DFT results

According to r2SCAN, neutral P_i in Al3NPSb [Cm] (36-atom supercell) has a density of states within about 0.4 eV of the Fermi energy of 0.114 states/eV per atom. According to BLYP, LaFe2AsN [Cmcm] has a calculated bandgap energy of 0.0 eV. According to PET-OMat-S (machine-learned potential), CdPbCs2Br6 [P4/mmm] has a volume per atom of 39 A^3/atom. At the PBE level, TaW2Mo2 [I4/mmm] shows a density of states within about 0.2 eV of the Fermi energy of 0.375 states/eV per atom. At the PET-OMAD-S (machine-learned potential) level, Ta_Ti in TiPbSr2O6 [P4mm] (1 of 4 replaced) shows an energy of substitution of -0.2 eV. At the LDA level, ordered Ga0.125Al0.875 [R-3m] shows a density of states at the Fermi level of 0.426 states/eV per atom. At the vdW-DF-C09 level, Mg4GeSiO8 [I-4] shows a calculated largest gap near E_F of 3.750 eV and a calculated ε(lowest unoccupied) − ε(highest occupied) of 3.750 eV. At the PBE level, a (0001) film of Zr (zirconium) (around 8 angstroms thick, outermost zirconium swapped out for niobium) shows a density of states within about 0.2 eV of the Fermi energy of 1.543 states/eV per atom. At the PET-OMat-S (machine-learned potential) level, neutral V_Ga in GaAs (gallium arsenide) [Cmc2_1] (biaxially strained by +1% in the (10-10) plane, supercell of 32 atoms, arsenic-rich) shows a formation energy E_f of 2.3 eV. At the PBE0@PBE level, C substituting for N (site 4 of 4) in MgZnSi2N4 [P21] (12.5% C) shows a calculated largest gap near E_F of 2.455 eV, a calculated ε(lowest unoccupied) − ε(highest occupied) of 2.220 eV, a cell spin magnetic moment of 1 μB and a maximum atom-resolved spin moment of 0.204 μB. According to PBE, the (010) facet of ordered Ge0.5Si0.5O2 [P2_1/c] (8.6 Å thick layer) has an ionisation energy of 8.6 eV. At the r2SCAN level, the (110) surface of LiIrGa2 [Fm-3m] (6.4 Å film) shows a work function Φ of 4.4 eV. At the HSE06@PBE level, the (11-20) surface of w-BN [P63mc] (5.1 Å film) shows a calculated lowest direct bandgap of 5.442 eV. In the lab, BN (hexagonal (h-BN), P63/mmc) shows a smallest direct gap of 6.45 eV (film, doped, 300 K, photocurrent excitation spectroscopy). According to PBEsol, SnSi3Ge4 [R3m] has a cell parameter a of 4.021 angstrom and a unit-cell parameter c of 39.55 angstrom. According to PBE, P_Ge (site 2 of 2) in GeSi5 [P3m1] (1 of 6 replaced) has a cell parameter a of 3.873 angstrom, a unit-cell parameter c of 19.14 angstrom, an average distance from the dopant site to its 4 nearest neighbors of 2.342 angstrom and a change in cell volume per atom of -0.729 %. According to r2SCAN, the (10-11) surface of Rb2CO3 [P63/mcm] (6.1 Å film) has an average nearest-neighbor distance ⟨d_NN⟩ of 1.774 angstrom, a slab thickness between the outermost nuclei of 6.654 angstrom and a shortest interatomic distance of 1.285 angstrom. According to LDA, ZnCdLi2P2 [R3m] (+2% in-plane biaxial strain, (0001)-oriented (pseudocubic {111})) has a calculated largest gap near E_F of 0.797 eV and a calculated ε(lowest unoccupied) − ε(highest occupied) of 0.797 eV. According to PET-OMat-S (machine-learned potential), the (111) facet of L12 Pd3Fe (4.4 Å thick layer) has a surface energy γ of 1.4 J/m^2. According to PBEsol, the (010) facet of Sc2YLaO6 [Cm] (6.8 Å thick layer) has a calculated lowest direct bandgap of 2.799 eV. According to PBEsol, a sheet of Sn2Ge2Te5Se3 has a formation energy of 0.0 eV/atom. According to LDA, N_C (site 1 of 4) in HfSi5C4Ge2 [Pmm2] (12.5% N doping) (remark: doubtful: the cells may differ in a second way, such as a distortion that only some of them made, so their differences needn't come from the stated change) has a density of states within about 0.4 eV of the Fermi energy of 0.229 states/eV per atom. At the PBE level, a neutral Y vacancy in YTaO4 [P21] (24-atom cell) (remark: doubtful) shows a cell spin magnetic moment of 1 μB and a maximum atom-resolved spin moment of 0.328 μB. According to HSE06@PBE, TeSe2 [P4_32_12] has a calculated largest gap near E_F of 0.972 eV and a calculated ε(lowest unoccupied) − ε(highest occupied) of 0.972 eV. At the PBE+D3(BJ) level, Sn_Al in w-aluminum nitride (1 of 24 replaced) shows a cell spin magnetic moment of 0.926 μB and a maximum atom-resolved spin moment of 0.143 μB. According to rSCAN, the (100) facet of ordered MgSe0.4Te0.6 [C2/m] (18.3 Å thick layer) has an electron affinity χ of 3.8 eV. At the PBEsol level, neutral V_Ge (5-fold site) in Be2CaGe2 [P4/nmm] (30-atom supercell) shows a density of states within about 0.4 eV of the Fermi energy of 0.166 states/eV per atom. At the PBEsol level, the (10-10) surface of 1T-NiTe2 [P-3m1] (16.6 Å film) shows a work function Φ of 4.8 eV. Experimentally, NiTe2 (P-3m1) has a work function of 4.5 eV (single crystal, (0001) face, 300 K, low-energy cutoff in two-photon photoemission). According to PBEsol, SrLaGaO4 (strontium lanthanum gallate) [I4mm] has a cell parameter a of 3.841 angstrom, a unit-cell parameter c of 12.49 angstrom, a theoretical density of 6.493 g/cc, an average nearest-neighbor distance ⟨d_NN⟩ of 2.104 angstrom and a shortest interatomic distance of 1.926 angstrom. As measured, SrLaGaO4 (K2NiF4 type, I4/mmm) has a density of 6.388 g/cm³. At the r2SCAN level, a neutral La interstitial in LaIrSi3 [I4mm] (25-atom cell) shows a density of states within about 0.4 eV of the Fermi energy of 0.320 states/eV per atom. At the WC level, the (11-20) facet of Ti2CN [R-3m] (7.6 Å thick layer) (remark: doubtful: it includes the strain energy of another functional's geometry) shows a surface energy γ of 3.5 J/m^2. At the revPBE level, the (100) facet of ZnSiO3 (zinc metasilicate) [C2/m] (10.0 Å thick layer) (remark: doubtful: it includes the strain energy of another functional's geometry) shows a surface energy γ of 1.4 J/m^2. According to HSE06@PBE, ZnO (zinc oxide) [P4_2/mnm] has a calculated lowest direct bandgap of 2.589 eV. Experimentally, ZnO (P63mc) has a band gap of 3.35 eV (300 K).